First-principles data

Ga2Au3Ba (space group No. 191), on the lattice of BaPd3Ga2 | AM05 | density of states within about 0.2 eV of the Fermi level: 0.460 states/eV per atom
RbH2PO3S (space group No. 8), on the lattice of KH2PO3S | hybrid DFT (HSE06) | calculated band gap: 6.17 eV
plumbic chloride (space group No. 121) | rVV10 (remark: without LO-TO splitting) | top optical phonon: 304 cm-1
Cs3LaSc2S6 (space group Cm) | r2SCAN+rVV10 | volume: 27.7 Å³/atom
At2Cl (space group C2), on the lattice of At2Br | DFT (LDA) | lowest optical phonon at the zone centre (negative if imaginary): 18.27 cm⁻¹
ordered Al0.75Ga0.25N (space group No. 38) | MACE-MPA-0 (machine-learned potential) | energy of formation: -1.19 eV/atom
CrVZr2 (space group No. 166), on the lattice of Zr2VMo | rev-vdW-DF2 | density of states within about 0.4 eV of the Fermi level: 1.448 states/eV per atom | spin polarisation near the Fermi level: -29.18 % | largest spin moment on one atom: 1.850 μB
selenium trioxide (space group No. 14) | PET-OMat-S+D3(BJ) (machine-learned potential) | lowest optical phonon at the zone centre (negative if imaginary): 35.05 cm⁻¹
Al5Cu3 (space group No. 38) | DFT (LDA) | density of states within about 0.2 eV of the Fermi level: 0.333 states/eV per atom
PdPtMg2 (space group No. 123) | MS1 | volume: 15.4 Å³/atom
CsHSe (space group No. 107) | TM | mean electron mass: 0.41 m_e
double perovskite barium magnesium tungstate (space group No. 225) | HSE06@PBE | calculated band gap: 4.70 eV
trigonal AgC2N3 (space group P3121), +2.25% shear strain between [0001] and [11-20] | TM | energy relative to the unstrained cell: 0.078 meV/atom | shear stress: 0.082 GPa
Cu2AgVTe4 (space group P-42m) | DFT (r2SCAN) | energy of formation: -0.28 eV/atom
molybdenum trifluoride (space group No. 167) | PBE0 (remark: not the ground state) | largest spin moment on one atom: 2.030 μB; vs experiment: ordered moment = 3 μB (distorted ReO3 type, for Mo)
LaSc (space group No. 129) | mBEEF | volume: 30.3 Å³/atom
NaTlS (space group P3m1) | hybrid DFT (HSE06) | volume: 28.4 Å³/atom
NbZr4TiN6 (space group P4mm) | DFT (r2SCAN) | volume: 11.5 Å³/atom
ZnAg2SiS2Te2 (space group No. 42) | DFT (r2SCAN) | density: 5.178 g/cm³ | mean distance to the nearest neighbour: 2.385 Å | lattice constant a: 7.855 Å | lattice constant b: 8.346 Å | lattice constant c: 12.30 Å | mean distance from the Si site to its 4 nearest neighbours: 2.341 Å
SnZnSe2 (space group P63mc) | r2SCAN+rVV10 | mean electron mass: 0.29 m_e
In2Cu6N (space group No. 225) | DFT (r2SCAN) (remark: doubtful) | density of states within about 0.2 eV of the Fermi level: 0.462 states/eV per atom
half-Heusler RuZrTe, +0.8% uniaxial strain along [111] | N12 (remark: without LO-TO splitting) | top optical phonon: 224 cm-1
TaScBa2O6 (space group No. 139), on the lattice of Ba2YTaO6 | GW (G0W0@HSE06) | calculated smallest direct gap: 5.071 eV; vs experiment: unstrained TaScBa2O6 (Fm-3m): band gap = 4.66 eV (powder, diffuse reflectance)
Re4S4Te3Se (space group R3m), +1% biaxial strain in the (0001) plane | hybrid DFT (HSE06) | calculated smallest direct gap: 1.049 eV | energy relative to the unstrained cell: 2.264 meV/atom | mean in-plane stress, positive in tension: 1.868 GPa
MnW3 (space group No. 65) | r2SCAN+rVV10 | volume: 15.0 Å³/atom
Sn2RbCsO3 (space group No. 5) | DFT (PBEsol) | transverse speed of sound in a polycrystal: 1.606 km/s | elastic Debye temperature: 183.8 K
Te2P2Se (space group No. 166) | r2SCAN+D3(BJ) | mean electron mass: 0.08 m_e
Na2ThP2 (space group P-3m1), +4.5% uniaxial strain along [0001] | LDA+SOC | energy relative to the unstrained cell: 6.863 meV/atom | uniaxial stress, positive in tension: 2.055 GPa
Cs3CdH5 (space group I4/mcm) | DFT (PBEsol) (remark: without LO-TO splitting) | top optical phonon: 1400 cm-1
CsKPbF6 (space group P3m1) | PBEsol+D3 | volume: 17.8 Å³/atom
Zn2Cd2BeTe5 (space group No. 160), on the lattice of BeHg2Zn2Te5 | HISS | calculated band gap: 2.24 eV
RuPt5Ge2Si (space group No. 38) | DFT (r2SCAN) | electron-phonon coupling constant λ: 0.444 | electrons' mean free path at 300 K: 4.436 nm